| Crystal | Space group | Case | experiment | Method | Volume [Å³ per atom] |
|---|---|---|---|---|---|
| Co4MoNb | F-43m | - | - | SevenNet-0 (machine-learned potential) | 12.5 |
| Pd5La | P6/mmm | - | volume 17.97 Å³/atom (diffraction) | WC | 18.1 |
| TaLi7O6 | R3 | uniaxial strain ε = -1.5% along [1-100] | - | GGA-PBEsol | 9.1 |
| NaCl-type yttrium bismuthide | - | - | - | optB86b-vdW | 31.0 |
| ordered Mg0.4Cd0.6Te | R3m | uniaxial strain ε = +1% along [0001] | - | PET-MAD-S 1.6 (machine-learned potential) | 34.7 |
| WPO5 | Pnma | +1% uniaxial strain along [010] | unstrained WPO5 (Pna21): volume 13.67 Å³/atom (diffraction) | GGA-PBEsol | 14.2 |
| GaAlNP | P3m1 | -1.2% uniaxial strain along [11-20] | - | GGA-PBE | 16.0 |
| Ti4AlN3 | P63/mmc | - | volume 11.33 Å³/atom (diffraction) | GGA-PBEsol | 11.1 |